First-principles data

HSE06 with spin–orbit coupling predicts that electrons in BaZn(SeO4)2 (R-3) has a highest power factor over relaxation time (300 K) of 2.8 ×10¹⁰ W/(m K² s), a highest power factor over relaxation time (600 K) of 7.8 ×10¹⁰ W/(m K² s) and a highest power factor over relaxation time (900 K) of 14 ×10¹⁰ W/(m K² s).

r2SCAN with spin–orbit coupling predicts that electrons in Mo2 O11 Ta2 (R-3m, no. 166) has a Seebeck coefficient at 900 K (doping 1e+18 per cm³) of -641 μV/K, a Seebeck coefficient at 900 K (doping 1e+19 per cm³) of -444 μV/K, a Seebeck coefficient at 900 K (doping 1e+20 per cm³) of -255 μV/K and a Seebeck coefficient at 900 K (doping 1e+21 per cm³) of -119 μV/K.

In the lab, NaBiO3 (R-3) shows a volume of 14.30 Å³/atom (diffraction). DFT (r2SCAN) gives ilmenite NaBiO$_3$ (R-3, no. 148) a volume of 14.3 Å³ per atom.

DFT (r2SCAN) predicts that Cs2 H4 Pt1 (P4$_2$/mnm, no. 136) has a hole Frohlich coupling of 18.4 and a mean longitudinal polar phonon of 16 meV.

r2SCAN+rVV10 predicts that Ge1 K1 S4 Tb1 (P2$_1$, no. 4) (at a temperature of 600 K) has a lattice thermal conductivity within one 100 nm grain (a) of 0.75 W/(m K), a lattice thermal conductivity within one 100 nm grain (b) of 0.65 W/(m K) and a lattice thermal conductivity within one 100 nm grain (c) of 0.37 W/(m K).

r2SCAN with spin–orbit coupling gives Ag1 Cu1 Te3 Zr1 (C2/m, no. 12) (remark: The undoped crystal's own electrons and holes change the coefficient by 10 μV/K or more up to 10¹⁸ per cm³ at 300 K, up to 10¹⁹ at 600 K and up to 10²⁰ at 900 K, and the second set's often at heavier doping and lower temperature too. Those values hang on the gap, and on giving electrons and holes the same relaxation time. r2SCAN usually makes a gap too narrow. HSE06 gives these bands a gap of 0.54 eV) a undoped conductivity over relaxation time (300 K) of 0.015 ×10¹⁸ per Ω m s, a undoped conductivity over relaxation time (600 K) of 0.50 ×10¹⁸ per Ω m s and a undoped conductivity over relaxation time (900 K) of 1.9 ×10¹⁸ per Ω m s.

DFT (r2SCAN) gives Mg3SeS2 (Cc) (remark: signs depend on the cell's orientation) a piezoelectric strain coefficient (d11) of 3.8 pC/N, a piezoelectric strain coefficient (d12) of -3.8 pC/N, a piezoelectric strain coefficient (d13) of 0.0 pC/N, a piezoelectric strain coefficient (d15) of 5.2 pC/N, a piezoelectric strain coefficient (d24) of 5.4 pC/N and a piezoelectric strain coefficient (d26) of -7.5 pC/N.

DFT (r2SCAN) gives YAuO3 (P21/m) a rms displacement along one axis at 298 K (Y) of 0.067 Å, a rms displacement along one axis at 298 K (Au) of 0.063 Å and a rms displacement along one axis at 298 K (O) of 0.079 Å.